Simulation summary

Li<sub>2</sub>WO<sub>3</sub>(TeO<sub>3</sub>) [No. 14] | HSEsol | atomic volume: 11.8 Å³/atom [experiment: volume 12.21 Å³/atom (293 K, diffraction)]
Th<sub>2</sub>Se<sub>5</sub> [No. 60] | r2SCAN-L | atomic volume: 24.8 Å³/atom [experiment: volume 24.07 Å³/atom (diffraction)]
Cs3Sb2Br9 [P-3m1] | vdW-DF-cx | atomic volume: 36.8 Å³/atom [experiment: volume 37.80 Å³/atom (diffraction)]
Li2BeF4 [R-3] | r2SCAN+D4 | atomic volume: 10.6 Å³/atom [experiment: volume 10.82 Å³/atom (diffraction)]
RbBO<sub>2</sub> [No. 167] | MS2 | atomic volume: 16.1 Å³/atom [experiment: volume 16.12 Å³/atom (293 K, diffraction)]
PrScO<sub>3</sub> [No. 62] | RPBE | atomic volume: 13.7 Å³/atom [experiment: volume 13.01 Å³/atom (298 K, diffraction)]
beta-NaFeO<sub>2</sub> | AM05 | atomic volume: 13.5 Å³/atom [experiment: volume 13.60 Å³/atom (diffraction)]
Sr<sub>2</sub>(VO)<sub>3</sub>(SeO<sub>3</sub>)<sub>5</sub> [No. 62] | r2SCAN0 | atomic volume: 14.3 Å³/atom [experiment: volume 14.57 Å³/atom (293 K, diffraction)]
antifluorite Na2S [Fm-3m] | SCAN | atomic volume: 22.5 Å³/atom [experiment: volume 23.39 Å³/atom (diffraction)]
Pb<sub>4</sub>(BO<sub>3</sub>)<sub>2</sub>(SO<sub>4</sub>) [No. 14] | r2SCAN+D3 | atomic volume: 14.5 Å³/atom [experiment: volume 14.55 Å³/atom (294 K, diffraction)]
wurtzite BeO | r2SCAN+D4 | atomic volume: 6.8 Å³/atom [experiment: volume 6.90 Å³/atom (diffraction)]
CoTa2O6 [P42/mnm] | r2SCAN+U | atomic volume: 11.5 Å³/atom [experiment: volume 11.43 Å³/atom (diffraction)]
B11 TiAg [P4/nmm] | DFT (PBEsol) | atomic volume: 16.6 Å³/atom [experiment: TiAg (P4/mmm): volume 17.17 Å³/atom (diffraction)]
DyNiSb [No. 216] | B3LYP | atomic volume: 21.8 Å³/atom [experiment: volume 20.92 Å³/atom (diffraction)]
AlOCl [Pmmn] | DFT (PBEsol) | atomic volume: 15.9 Å³/atom [experiment: volume 16.71 Å³/atom (diffraction)]
KBaB<sub>5</sub>O<sub>9</sub> [No. 14] | PBE0 | atomic volume: 12.7 Å³/atom [experiment: volume 12.29 Å³/atom (296 K, diffraction)]